In3AlAs4 (space group R3m) (+1.5% biaxial strain in the (0001) plane) was studied in GGA-PBEsol (remark: doubtful: the gap is so narrow that the bands may be crossed or inverted), where its computed smallest direct gap equals 0.034 eV.
trigonal LaAl2Ge2 (space group P-3m1, no. 164) ((0001) plane strained biaxially by +1.5%, remaining dimensions unchanged) was studied in PBE+SOC, where its density of states within about 0.2 eV of the Fermi level equals 0.365 states/eV per atom.
Within GGA-PBE, tetragonal ordered Hf0.5Zr0.5O2 (space group P-4m2, no. 115) ((001) plane strained biaxially by +1.6%, remaining dimensions unchanged) (remark: doubtful) is found to have a hole mass (harmonic mean over directions) of 1.473 m_e.
monoclinic RbAlPBr (space group Cc, no. 9) (biaxially strained by +0.5% in the (100) plane) was studied in vdW-DF-C09, where its hole mass (harmonic mean over directions) equals 1.721 m_e, its energy relative to the unstrained cell equals 0.178 meV/atom and its mean in-plane stress, positive in tension equals 0.184 GPa.
Within r²SCAN, YNiSb (space group F-43m) is found to have a shear modulus (Hill average) of 60.87 GPa, a Young's modulus (Hill average) of 151.4 GPa, an elastic constant C11 of 204.0 GPa, an elastic constant C12 of 45.42 GPa and an elastic constant C44 of 50.95 GPa.
rhombohedral CoAg (space group R-3m, no. 166) was studied in GGA-PBE, where its density of states within about 0.2 eV of the Fermi level equals 0.999 states/eV per atom, its mean Fermi velocity equals 3.476 10⁵ m/s, its spin polarisation near the Fermi level equals -71.79 % and its largest spin moment on one atom equals 1.858 μB.
Within MACE-MPA-0 (machine-learned potential), trigonal In2NP (space group P3m1, no. 156) (remark: without LO-TO splitting) is found to have a highest zone-center phonon of 473 cm-1.
Within PET-OMat-S+D3(BJ) (machine-learned potential), Na2S (space group P42/mnm) is found to have a volume of 26.6 Å³/atom. Experimentally, Na2S (Fm-3m) has a volume of 23.39 Å³/atom (diffraction).
tetragonal BaEuHf2O6 (space group P4/mmm, no. 123) was studied in PET-OMat-S (machine-learned potential) (remark: without LO-TO splitting), where its highest zone-center phonon equals 787 cm-1.
tetragonal BiVO4 (space group P4/nbm, no. 125) (ε_[100] = +0.8%, uniaxial) was studied in GGA-PBEsol, where its computed smallest direct gap equals 1.393 eV.
PbCdH4 (space group P4/mmm) was studied in DFT-LDA, where its density of states within about 0.2 eV of the Fermi level equals 0.134 states/eV per atom.
Within GFN1-xTB (tight binding), a sheet of ordered WS1.5Se0.5 (uniaxial Δa/a0 = +0.5%, with a the shortest lattice vector) is found to have an energy relative to the unstrained cell of 0.259 meV/atom and a uniaxial stress, positive in tension of 0.550 N/m.